Computed values

r²SCAN gives monoclinic yttrium pyrogermanate (C2/m) a mean atomic volume of 14.1 Å^3/atom. As measured, Y2Ge2O7 (P41212) has a volume of 13.02 Å³/atom (diffraction). r²SCAN predicts that cubic Hf3ZrIr4As4 (P-43m) has a mean atomic volume of 19.0 Å^3/atom. PET-OMat-S (machine-learned potential) gives monoclinic HfTiGeSi3 (C2) a mean atomic volume of 15.7 Å^3/atom. PET-MAD-S 1.6 (machine-learned potential) predicts that hexagonal LaCuO2 (P6_3/mmc) (+0.5% biaxial strain in the (0001) plane) has a mean atomic volume of 18.0 Å^3/atom. Experimentally, unstrained LaCuO2 (R-3m) has a volume of 18.10 Å³/atom (diffraction). HSE gives YCuSe2 (P3m1) a mean atomic volume of 23.4 Å^3/atom. N12 gives cubic copper(I) tetracyanoborate (P-43m) (-1.2% biaxial strain in the (111) plane) a mean atomic volume of 15.4 Å^3/atom. r²SCAN gives Ga2AlN3 (P3m1) a mean atomic volume of 11.1 Å^3/atom. LDA predicts that AgGa3As2Se2 (P-4m2) has a mean atomic volume of 23.1 Å^3/atom. SevenNet-0 (machine-learned potential) predicts that trigonal CaSnSeO6 (P312) has a mean atomic volume of 13.2 Å^3/atom. optB88-vdW predicts that ZrMoS4 (Pm) has a mean atomic volume of 20.2 Å^3/atom. r2SCAN+rVV10 predicts that wolframite-type nickel molybdate (remark: not the ground state) has a mean atomic volume of 10.4 Å^3/atom. MS-B86bl predicts that monoclinic AgAs3O6 (P2/m) has a mean atomic volume of 14.1 Å^3/atom.